- Ba2Bi2O5 (P21/c): DFT-LDA calculated smallest valence-to-conduction band gap at the same k-point 1.920 eV
- BaSrSn (P4/nmm, no. 129): PET-OMat-S (machine-learned potential) elastic stiffness c44 9.83 GPa, Poisson's ratio (Voigt–Reuss–Hill average) 0.251, longitudinal wave velocity of the polycrystalline aggregate 2.885 km/s, polycrystalline shear wave velocity 1.663 km/s, θD from elastic constants 156.6 K
- SrZn2AlGe (I4mm): DFT (PBEsol) room-temperature resistivity 16.4 micro-ohm cm
- V2RhSi2 (P4/mbm, no. 127): optB88-vdW volume 13.4 Å3/atom
- Nb2Cr3Mo (R-3m, no. 166), +1% biaxial strain in the (0001) plane: DFT (r2SCAN) lattice strain perpendicular to the (0001) planes -1.209 %
- RuNiGaSi (Pmmm, no. 47): hybrid DFT (HSE06) formation energy -0.47 eV/atom
- Ag3PS4 (Pmn2_1, no. 31): OFR2 volume 20.7 Å3/atom [lab value: volume 21.32 Å³/atom (diffraction)]
- Ti4ZnCoN2 (Amm2, no. 38), -2.4% biaxial strain in the (010) plane: PET-OMat-S (machine-learned potential) (remark: without LO-TO splitting) highest phonon wavenumber at q = 0 (without LO–TO splitting) 632 cm-1
- Hg2SeTe (Pmn2_1, no. 31): DFT (r2SCAN) (remark: without LO-TO splitting) highest phonon wavenumber at q = 0 (without LO–TO splitting) 162 cm-1
- MgZn2Sb2 (P-3m1, no. 164): DFT (r2SCAN) (remark: without LO-TO splitting) highest phonon wavenumber at q = 0 (without LO–TO splitting) 200 cm-1
- HfZr2S6 (C2/m, no. 12): DFT-LDA (remark: doubtful: it includes the strain energy of another functional's geometry) formation energy -1.69 eV/atom
- D022 TaNi3 (I4/mmm, no. 139), -1.2% biaxial strain in the (001) plane: EAM (force field) volume 11.7 Å3/atom [lab value: unstrained TaNi3 (I4/mmm): volume 12.26 Å³/atom (diffraction)]